First-principles data

In experiments on Na3Sb (P63/mmc), the volume is 29.48 Å³/atom (diffraction). Calculations on hexagonal Na$_3$Sb (P6$_3$/mmc, #194) with DFT-PBEsol yield an average volume per atom of 29 Å^3/atom. With DFT (r2SCAN), we obtain for intermetallic TiAl$_2$Ru$_3$ (P4/mmm, #123) an average volume per atom of 14 Å^3/atom. With DFT (LDA), we obtain for beta-MgPd$_3$ (Pm-3m, #221) an average volume per atom of 14 Å^3/atom. As measured, AgBr (Fm-3m) has a volume of 24.04 Å³/atom (diffraction). With DFT (r2SCAN), we obtain for wurtzite AgBr an average volume per atom of 31 Å^3/atom.